Simulation summary

| Crystal | Symmetry | measured | Theory | Formation energy [eV per atom] |
|---|---|---|---|---|
| BaZrO3 | I4/mcm | BaZrO3 (Pm-3m): formation enthalpy -1780 kJ/mol (298 K, Barin's thermochemical tables) | r2SCAN | -3.6 |
| Ba2CuO2(BO3) | P21/m | - | r2SCAN | -2.4 |